Calculated properties

compound	symmetry	system	experiment	theory	remark	result
TiFeCoGa	F-43m	-	-	LDA	-	near-Fermi-level density of states (DOS, window half-width ≈ 0.2 eV) 0.177 states/eV per atom; ⟨v_F⟩ 2.436 10⁵ m/s
ordered Hf1.5Zr0.5OS	P3m1	-	-	WC	-	near-Fermi-level density of states (DOS, window half-width ≈ 0.2 eV) 0.356 states/eV per atom
Zr4CuGa	I422	-	-	HISS	-	mean atomic volume 19.8 Å³ per atom
SnGe5	P3m1	-	-	LDA	-	formation energy 0.04 eV atom⁻¹
CsTlSnCl5Br	Imm2	-	-	SevenNet-0 (machine-learned potential)	without LO-TO splitting	highest Γ-point phonon frequency 271 cm⁻¹
TaTiV2N4	Pmm2	-	-	MACE-MPA-0 (machine-learned potential)	-	lowest q = 0 optical phonon frequency ν_opt (minus sign if imaginary) 130.7 cm⁻¹
Ti2V3CN4	P-6m2	on the lattice of Ti2Nb3CN4	-	HSE06	-	theoretical bandgap 0.00 eV
ZrTe	P-6m2	ε_biax = +0.8% in the (10-10) plane	-	LDA	without LO-TO splitting	highest Γ-point phonon frequency 209 cm⁻¹
SrTiPt2Ga	I-4m2	-	-	WC	-	theoretical bandgap 0.00 eV
RaS	P63/mmc	-	-	PBEsol	-	frequency of the highest optical mode at Γ in the computed cell 239.9 cm⁻¹
Na2YSbO4	P2/m	-	-	WC	-	electron effective mass m* 0.43 m_e
YNiSb	F-43m	-	volume 20.96 Å³/atom (diffraction)	PET-OMat-S (machine-learned potential)	-	mean atomic volume 21.4 Å³ per atom
NiWSe4	P2/c	-	-	HSE06	-	lowest q = 0 optical phonon frequency ν_opt (minus sign if imaginary) -62.72 cm⁻¹
ordered Ca2Ta0.5Nb0.5N3	C2	-	-	HSE06	-	bulk modulus B 126 GPa
YV2Ge2	I4/mmm	-	-	LDA	-	near-Fermi-level density of states (DOS, window half-width ≈ 0.2 eV) 0.384 states/eV per atom
ordered Sn0.5Ge0.25Si0.25	R3m	ε_biax = +1.5% in the (0001) plane	-	PBEsol	-	mean atomic volume 28.3 Å³ per atom